Ca3AuN (Pm-3m): theory against experiment

Lattice constant a: calculated: DFT (r2SCAN) 4.806 Å; DFT (PBEsol) 4.765 Å | measured: 4.822 Å (diffraction)
Volume: calculated: HSE03+SOC 22.39 Å³/atom; optB86b-vdW 21.94 Å³/atom; DFT (PBEsol) 21.66 Å³/atom; optB88-vdW 22.02 Å³/atom; PET-MAD-S 1.6 (machine-learned potential) 22.17 Å³/atom; DFT (PBE) 22.63 Å³/atom; DFT (r2SCAN) 22.18 Å³/atom; r2SCAN+SOC 22.05 Å³/atom; revTPSS 22.44 Å³/atom; PBEsol+D3(BJ) 20.84 Å³/atom; HSE12s 22.57 Å³/atom; SOGGA 21.66 Å³/atom; DFT-LDA 20.87 Å³/atom; hybrid DFT (HSE06) 22.55 Å³/atom | measured: 22.42 Å³/atom (diffraction)